DFT results

At the RPBE level, tetragonal BaFe2As2 (space group I4/mmm) shows an atomic volume of 21.5 Å^3/atom. In the lab, it shows a volume of 20.43 Å³/atom (293 K, diffraction).
According to PET-OMAD-S+D3(BJ) (machine-learned potential), PbBi2Te4 (space group I-4m2) (at 1.5 GPa) has an atomic volume of 32.3 Å^3/atom.
According to PET-OMat-S (machine-learned potential), LaAgLi (space group P-6m2) has an atomic volume of 24.8 Å^3/atom.
At the MACE-MPA-0 (machine-learned potential) level, HgPb (space group R-3m) shows an atomic volume of 28.9 Å^3/atom.
According to SevenNet-0 (machine-learned potential), CoNi3Si8 (space group Pm-3m) (-0.8% (110) biaxial strain) has an atomic volume of 13.2 Å^3/atom.
According to PET-OMat-S (machine-learned potential), Ba2SnTiO6 (space group P4/mmm) (+2% uniaxial strain along [100]) has an atomic volume of 14.1 Å^3/atom.
According to PET-OMat-S (machine-learned potential), Ba2MnMoO6 (space group Fm-3m) (at 4.5 GPa) has an atomic volume of 13.7 Å^3/atom. In experiments on Ba2MnMoO6 (Fm-3m) at ambient pressure, the volume is 13.69 Å³/atom (diffraction).
According to PET-OMAD-S (machine-learned potential), M'-type yttrium orthotantalate (under uniaxial strain of +1% in the [001] direction) has an atomic volume of 12.1 Å^3/atom. In the lab, unstrained YTaO4 (P2/c) shows a volume of 12.21 Å³/atom (diffraction).
At the GGA-PBE level, Li2AuPtCd4 (space group R3m) shows an atomic volume of 18.2 Å^3/atom.
According to GGA-PBE, NiTi (space group P21/m) (-4.5% biaxial strain in the (010) plane) has an atomic volume of 13.3 Å^3/atom. Experimentally, unstrained NiTi (P21/m) has a volume of 13.73 Å³/atom (diffraction).
According to GFN1-xTB (tight binding), WMo3Se8 (space group P-6m2) (+1.5% biaxial strain in the (0001) plane) (remark: doubtful: it relaxed to a cell whose proportions differ from the given one's by over 8%) has an atomic volume of 20.3 Å^3/atom.
According to MACE-MPA-0 (machine-learned potential), nickel (space group I4/mmm) has an atomic volume of 10.9 Å^3/atom. In experiments on Ni (Fm-3m), the volume is 10.94 Å³/atom (293 K, diffraction).